Computed values

Compound; Space group; Case; Method; Remark; Highest optical phonon frequency at Γ [cm-1]; experiment
MgO; Fm3̄m; under an applied pressure of 5 GPa; r2SCAN; without LO-TO splitting; 426; MgO (rocksalt, Fm-3m) at ambient pressure: highest zone-centre phonon = 396 cm⁻¹ (single crystal, 300 K, infrared spectroscopic ellipsometry)